With TASK, we obtain for NaFeAlH₆ (No. 149) (-0.75% biaxial strain parallel to (0001)) (remark: doubtful) a harmonic mean of the directional hole effective masses of 6.689 m₀.
Calculations on Pb2ZnS3 (Immm) with DFT (LDA) yield a K_0 of 71 GPa.
Calculations on Zr2Ti2Si3GeTe4 (C2) with DFT-PBEsol yield a density of states N(E) averaged over approximately E_F ± 0.4 eV of 0.267 states/eV per atom and a ΔE vs. Fmm2 order of -2.338 meV atom⁻¹.
With DFT-PBEsol, we obtain for WAl₂Mo₂C₅ (No. 160) an enthalpy of formation of 0.16 eV atom⁻¹.
With DFT-r2SCAN, we obtain for hexagonal zirconium(II) oxide (No. 189) (P = 10 GPa) a cell volume per atom of 12.3 Å³/atom. In experiments on ZrO (Fm-3m) at ambient pressure, the volume is 12.33 Å³/atom (diffraction).
Calculations on Fe₂Mn (No. 12) (+1.5% uniaxial strain parallel to [010]) with PBEsol+DMFT yield a maximum long-time d-shell magnetic moment in the paramagnetic phase of 0.792 μ_B, a largest unscreened (instantaneous) d-shell local moment of 2.213 μ_B and a ratio of the quasiparticle effective mass to the band mass of 2.013.
Calculations on ZrVS₂Se₂ (No. 164) (-1% biaxial strain parallel to (0001)) with rev-vdW-DF2 yield a theoretical bandgap energy of 0.00 eV.
Calculations on MoFe₂B₄ (No. 71) with DFT-PBEsol yield a density of states N(E) averaged over approximately E_F ± 0.2 eV of 0.536 states/eV per atom, an electron spin polarization in an energy window around E_F of -63.12 % and a max. atomic spin moment m_s of 0.697 μ_B.
With DFT-r2SCAN, we obtain for BaIrPtSe₆ (No. 149) a cell volume per atom of 28.9 Å³/atom.
With DFT-r2SCAN, we obtain for Rb₂TaBr₆ (No. 225) a density of states N(E) averaged over approximately E_F ± 0.2 eV of 1.041 states/eV per atom.
Calculations on BaMn₂Al₂ (No. 139) (using the BaMn₂Sn₂ cell parameters) with HSE12 yield a density of states N(E) averaged over approximately E_F ± 0.2 eV of 0.518 states/eV per atom and a max. atomic spin moment m_s of 4.787 μ_B.
With SevenNet-0 (machine-learned potential), we obtain for BaLaFeBiO₆ (No. 8) a lowest Γ-point phonon frequency excluding acoustic modes (imaginary reported as negative) of -71.88 cm^-1.
Calculations on Mg₃BeN₂O (No. 123) with DFT-HSE06 yield an enthalpy of formation of -1.35 eV atom⁻¹.
Calculations on TiNb₄ (No. 87) with DFT (LDA) yield a density of states N(E) averaged over approximately E_F ± 0.2 eV of 1.620 states/eV per atom.
Calculations on Ga₅P₂AsSb₂ (No. 119) (-3% biaxial strain parallel to (001)) with MS-PBEl yield a theoretical bandgap energy of 0.53 eV.
With DFT-r2SCAN, we obtain for t-zirconium oxide (sheared by +1.5% between the [001] and [110] axes) (remark: doubtful) a harmonic mean of the directional hole effective masses of 1.521 m₀.
With PBEsol+DMFT, we obtain for HgMnF₆ (No. 12) a theoretical bandgap energy of 2.79 eV.
Calculations on Au₄Cu₃In (No. 139) (+0.8% uniaxial strain parallel to [100]) with DFT-PBEsol yield a cell volume per atom of 15.4 Å³/atom.
Calculations on iron monotelluride (No. 63) (using the VTe cell parameters) with AM05 yield a density of states N(E) averaged over approximately E_F ± 0.4 eV of 1.587 states/eV per atom and a max. atomic spin moment m_s of 2.706 μ_B. When unstrained FeTe (P4/nmm) is measured, the ordered moment is 2 μB (for Fe, approximate value, slight excess Fe, neutron diffraction).
With r2SCAN+D3(BJ), we obtain for CaS2 (Pna21) a cell volume per atom of 22.3 Å³/atom.
Calculations on Sr2CdAuZn4 (Pm) with rMS-RPBEl (remark: doubtful: it includes the strain energy of another functional's geometry) yield an enthalpy of formation of -0.27 eV atom⁻¹.
With DFT-r2SCAN, we obtain for Ba₄Pd₄Li₃AgZn₄ (No. 160) a K_0 of 41 GPa.
Calculations on In₂ZnSiO₄ (No. 12) (+1.5% biaxial strain parallel to (001)) with SCAN+rVV10 yield a theoretical bandgap energy of 0.00 eV.
With DFT-r2SCAN, we obtain for HfZrCu₂Ga₂ (No. 187) (ordered, space group P-6m2, 25% unlike pairs) (remark: doubtful: the cells may differ in a second way, such as a distortion that only some of them made, so their differences needn't come from the stated change) a ΔE relative to the P-6m2 ordered structure (50% unlike pairs) of -13.02 meV atom⁻¹.